Experiment gives Lu2Ge2O7 (P41212) a volume of 12.43 Å³/atom (diffraction).
Q: What does HSE06 give for lutetium pyrogermanate (C2/m)?
A: The cell volume per atom is 14 A^3/atom.

Q: What does r2SCAN give for ordered Mg0.25Cd0.75Te (R3m)?
A: The cell volume per atom is 35 A^3/atom.

When unstrained Rh3V (Pm-3m) is measured, the volume is 13.66 Å³/atom (diffraction).
Task: estimate the MS1 result for Rh3V (Pm-3m) (uniaxial strain ε = +1.2% along [001]).
Answer: cell volume per atom 13 A^3/atom

Q: What does PBEsol give for GaTl2AgF6 (P-3m1)?
A: The cell volume per atom is 18 A^3/atom.

Q: What does r2SCAN+rVV10 give for BiSr2SbO6 (R-3)?
A: The cell volume per atom is 15 A^3/atom.

Q: What does r2SCAN give for CuCsC2 (P4_2/mmc) (uniaxial strain ε = +0.75% along [110])?
A: The cell volume per atom is 28 A^3/atom.

Task: estimate the PBEsol result for InSn2N (R3m).
Answer: cell volume per atom 20 A^3/atom

When unstrained Ti2N (P42/mnm) is measured, the volume is 12.37 Å³/atom (diffraction).
Task: estimate the PBEsol result for anti-rutile dititanium nitride (uniaxial strain ε = -0.75% along [110]).
Answer: cell volume per atom 12 A^3/atom

Task: estimate the HSE06 result for GaTiSi (Cmcm) ((001)-plane biaxial strain: +2.4%).
Answer: cell volume per atom 15 A^3/atom

Q: What does rVV10 give for hexagonal GeSb4Te7 (P-3m1) (+1.5% uniaxial strain along [11-20])?
A: The cell volume per atom is 33 A^3/atom.

Task: estimate the PBEsol result for AuCs2Sb (Cmcm).
Answer: cell volume per atom 40 A^3/atom

Q: What does PET-OMAD-S (machine-learned potential) give for ordered Cs0.2Rb0.8I0.4Cl0.6 (Immm)?
A: The cell volume per atom is 42 A^3/atom.